First-principles data

- HgTi3 (Pm-3m): PET-OMAD-S (machine-learned potential) atomic volume 16.9 Å^3/atom [experiment: volume 18.07 Å³/atom (diffraction)]
- Ge3Hf3N8 (R3): PET-OMat-S (machine-learned potential) E_f -0.72 eV/atom
- In2AlGaMg2O8 (Pm), +1% axial strain in the [001] direction: MS2 calculated bandgap energy 2.33 eV
- Tl3AsS3 (R3m), +2.25% [0001]/[11-20] shear strain: PBEsol minimum optical phonon frequency ω_min at the Γ point (imaginary modes negative) 23.81 1/cm
- W3MoSe4Te4 (Pmm2), -1% axial strain in the [001] direction: PBEsol calculated direct band gap 0.821 eV
- SnBiSbTe4, two-dimensional crystal, biaxially strained in plane by +3%: PW91 CBM effective mass 0.10 m_0
- Mg3Zn5O8 (P3m1), P3m1 site ordering, fraction of unlike pairs = 38%: rigid-ion Morse (force field) relative energy vs. the P3m1 ordering with 25% heteroatomic pairs -0.115 meV per atom
- La2Au4AgPb (R-3m): LDA (VWN) density of states N(E) averaged over approximately E_F ± 0.2 eV 0.401 states/eV per atom
- α-CsSnI3, +1.6% axial strain in the [001] direction: r2SCAN+SOC E_strain 1.469 meV per atom, applied uniaxial stress (σ > 0 for tension) 0.587 GPa
- SnSiGe2 (P3m1), -0.8% biaxial strain in the (0001) plane: PBE (0001) out-of-plane strain 0.312 %
- TaNbCN (P3m1), at 7.5 GPa: PBEsol atomic volume 10.4 Å^3/atom
- Mo5Ge3 (I4/mcm): PBE atomic volume 15.2 Å^3/atom